Experimentally, BaMgF4 (Cmc21) has a bulk modulus of 60.65 GPa (orthorhombic, 293 K, adiabatic, Hill average of measured single-crystal constants, ultrasonic pulse). When BaMgF4 (space group Cmc21) is calculated with RPBE, the K_0 is 51 GPa.

Experimentally, NiCr2O4 (I41/amd) has a bulk modulus of 183 GPa (powder, 300 K, synchrotron XRD in helium-loaded diamond-anvil cell). We ran PBEsol on spinel nickel chromite (space group #227) and found that its K_0 is 199 GPa.

As measured, BiB3O6 (C2) has a bulk modulus of 38 GPa (high-pressure powder XRD). When alpha-BiB3O6 (space group C2) is calculated with PBEsol, Reuss's bound at 300 K, on the crystal relaxed again in that, the K_0 is 26 GPa.

When Ti2AlC (P63/mmc) is measured, the bulk modulus is 144 GPa (MAX phase). We ran LAK on Ti₂AlC MAX phase (space group #194) and found that its K_0 is 148 GPa.

As measured, Zr2Ni (I4/mcm) has a bulk modulus of 119 GPa (CuAl2 (C16) type, extrapolated to 0 K). We ran BLYP on C16 Zr2Ni (space group I4/mcm) and found that its K_0 is 111 GPa.

Experiment gives MgTi2O5 (Cmcm) a bulk modulus of 158 GPa (karrooite (pseudobrookite type), disordered cations, K' fixed at 4, high-pressure X-ray diffraction). When pseudobrookite-type magnesium dititanate is calculated with SCAN, the K_0 is 180 GPa.

Experimentally, CuZn (Pm-3m) has a bulk modulus of 116.2 GPa (298 K, adiabatic). When β-brass (CuZn) (space group Pm-3m) is calculated with r²SCAN+D4, the K_0 is 142 GPa.

In experiments on GdVO4 (I41/amd), the bulk modulus is 114.6 GPa (powder, ultrasonic measurements). When zircon gadolinium vanadate is calculated with vdW-DF3-opt2, the K_0 is 129 GPa.

Experiment gives Co (P63/mmc) a bulk modulus of 196 GPa (hcp, extrapolated to 0 K). When hcp cobalt is calculated with BEEF-vdW, the K_0 is 198 GPa.

In experiments on TaV2 (Fd-3m), the bulk modulus is 194 GPa (C15, 298 K). When C15 TaV₂ is calculated with rev-vdW-DF2, the K_0 is 203 GPa.

As measured, MgCO3 (R-3c) has a bulk modulus of 103 GPa (calcite structure, powder, 300 K, high-pressure synchrotron XRD). When calcite-type magnesium carbonate is calculated with revTPSS, Reuss's bound, as under hydrostatic pressure, the K_0 is 106 GPa.

Experimentally, CaIrO3 (Cmcm) has a bulk modulus of 181 GPa (single crystal, single-crystal compression to 8 GPa). We ran PBE+D3 on post-perovskite calcium iridate and found that its K_0 is 169 GPa.

Experimentally, Na (Im-3m) has a bulk modulus of 6.8 GPa (300 K). When bcc sodium is calculated with SCAN, the K_0 is 7 GPa.

Experiment gives LaRu4P12 (Im-3) a bulk modulus of 172 GPa (powder, high-pressure synchrotron XRD). We ran BLYP on skutterudite LaRu₄P₁₂ and found that its K_0 is 134 GPa.

Experiment gives LiBr (Fm-3m) a bulk modulus of 23.8 GPa (NaCl structure, 298 K, adiabatic). When rock-salt lithium bromide (space group #225) is calculated with r²SCAN, Reuss's bound at 300 K, the K_0 is 23 GPa.

In experiments on NiSO4·H2O (C2/c), the bulk modulus is 60 GPa (monoclinic kieserite type (alpha), high-pressure crystallography). We ran r²SCAN+rVV10 on NiSO4·H2O (space group C2/c) and found that its K_0 is 74 GPa.

In the lab, VSe2 (P-3m1) shows a bulk modulus of 46.5 GPa (1T trigonal, 300 K, high-pressure powder x-ray diffraction). When 1T-VSe2 (space group P-3m1) is calculated with vdW-DF-cx, the K_0 is 44 GPa.

As measured, FeCO3 (R-3c) has a bulk modulus of 117 GPa (calcite structure, powder, 300 K, high-pressure XRD). We ran r²SCAN+D4, under hydrostatic pressure on siderite (iron carbonate) (space group #167) and found that its K_0 is 123 GPa.

In experiments on MoN (P63mc), the bulk modulus is 335 GPa (hexagonal delta, powder, synchrotron XRD in diamond-anvil cell). When delta-molybdenum mononitride (space group #186) (on the r2SCAN structure) is calculated with RPA, the K_0 is 352 GPa.

Experiment gives As (R-3m) a bulk modulus of 59 GPa. When alpha-arsenic is calculated with OFR2, the K_0 is 50 GPa.

Measurements on KF (Fm-3m) find a bulk modulus of 32.3 GPa (single crystal, from single-crystal elastic constants). We ran B3LYP on potassium fluoride (space group #225) and found that its K_0 is 31 GPa.

When LiF (Fm-3m) is measured, the bulk modulus is 67.1 GPa. When rock-salt lithium fluoride is calculated with revPBE, the K_0 is 58 GPa.

When Pd (Fm-3m) is measured, the bulk modulus is 180.8 GPa (300 K). We ran BEEF-vdW on fcc palladium and found that its K_0 is 145 GPa.

When beta1-trinickel silicide is calculated with MS2, the K_0 is 242 GPa.